Calculations on C$_{24}$H$_{16}$N$_2$ in P2$_1$/c, #14 with r²SCAN+rVV10 yield a volume per atom of 9 Å3/atom. In experiments on C24H16N2 (P21/c), the volume is 9.37 Å³/atom (113 K, diffraction).

With HSE, we obtain for the Cd-Ti-Ga compound CdTiGa$_2$ in P4/mmm, #123 a volume per atom of 17 Å3/atom.